Computed values

[PBE] barium zirconium titanium oxide Ba3ZrTi2O9 (Pmm2), +1.2% biaxial strain parallel to (001): V/N = 14 Å^3/atom
[MACE-MPA-0 (machine-learned potential)] lithium lanthanum ruthenium oxide LiLaRu2O6 (Imm2) (remark: without LO-TO splitting): top zone-centre optical mode = 593 1/cm
[rev-vdW-DF2] orthorhombic NiGe, +2% biaxial strain parallel to (010): D(E) averaged from about 0.2 eV below to about 0.2 eV above E_F = 0.351 states/eV per atom
[MACE-MPA-0 (machine-learned potential)] ordered Hf0.5Zr0.5O2 (P-4m2), +1.6% [110] uniaxial strain, lateral dimensions fixed: total energy per atom referenced to zero strain = 4.073 meV atom⁻¹, stress along the uniaxial loading direction (positive for tension) = 6.992 GPa
[PBEsol] intermetallic NiCuAl2 (P4/mmm) (remark: doubtful: it includes the strain energy of another functional's geometry): heat of formation = -0.5 eV per atom
[PBEsol] zirconium tungsten nitride ZrWN2 (P-6m2), uniaxial [0001] strain of +2%: D(E) averaged from about 0.2 eV below to about 0.2 eV above E_F = 0.170 states/eV per atom, mean Fermi velocity ⟨v_F⟩ = 3.030 10⁵ m/s, total energy per atom referenced to zero strain = 5.480 meV atom⁻¹, stress along the uniaxial loading direction (positive for tension) = 8.229 GPa
[vdW-DF-cx] intermetallic TlPb2 (P6/mmm): D(E) averaged from about 0.2 eV below to about 0.2 eV above E_F = 0.512 states/eV per atom
[r2SCAN] baddeleyite (ZrO2), uniaxial [010] strain of -1%: theoretical bandgap energy = 4.2 eV; vs observed: unstrained ZrO2 (P21/c): band gap 5.5 eV